Ge$_{2}$BiSbTe$_{5}$ (space group R3m) by DFT-LDA => average volume per atom 29 Å³/atom
RbH$_{8}$InN$_{4}$ (space group P4/n), +1.5% biaxial strain parallel to (001) by DFT (PBEsol) => hole effective mass (harmonic mean over directions) 2.946 m_0, strain energy -0.158 meV atom⁻¹, mean biaxial stress (tension positive) 0.066 GPa
ordered CdS$_{0.5}$Se$_{0.5}$, ultrathin sheet by DFT (PBEsol) (remark: doubtful) => conduction band minimum below the vacuum level 4.7 eV
MnFe$_{3}$N (space group P4/mmm) by MACE-MPA-0 (machine-learned potential) (remark: without LO-TO splitting) => highest Γ-point phonon frequency 629 cm^-1
Ba$_{2}$FeAs$_{2}$O$_{8}$ (space group C2/m) by r2SCAN meta-GGA => total magnetic moment per atom 0.0 μB/atom
ordered In$_{0.875}$Al$_{0.125}$N (space group Pm) by DFT-LDA (remark: doubtful: the gap is so narrow that the bands may be crossed or inverted) => theoretical band-gap energy 0.0 eV
lithia (space group Fm$\bar{3}$m) by PBE+D3 => theoretical band-gap energy 5.0 eV; vs experimental value: band gap = 8.0 eV (single crystal)
HfSi3O8 (space group P-4m2), at 12 GPa by DFT (PBE) => lattice parameter a 3.567 Å, c 9.089 Å, density 5.610 g/cc, mean nearest-neighbour (NN) spacing 1.771 Å
Zn$_{2}$GeS$_{3}$ (space group P3m1) by HSE06@PBE => theoretical minimum direct band gap 2.137 eV
Heusler MnFe$_{2}$Si, -1% strain applied along the [111] axis by DFT (PBEsol) => total magnetic moment per atom 0.8 μB/atom; vs experimental value: unstrained MnFe2Si (Fm-3m): saturation moment per atom = 0.4625 μB (2 K, spontaneous magnetization)
IrCoSi2 (space group P21), +2.4% uniaxial strain along [001] by DFT (PBEsol) => largest Ir–ligand distance in the first coordination shell 2.874 Å, mean transverse strain ε$_{trans}$ -0.830 %
ordered Hf$_{0.75}$Zr$_{0.25}$SiS (space group I4mm), -0.8% biaxial strain parallel to (100) by CHGNet 0.3.0+D3(BJ) (machine-learned potential) => strain energy 1.924 meV atom⁻¹, mean biaxial stress (tension positive) -2.229 GPa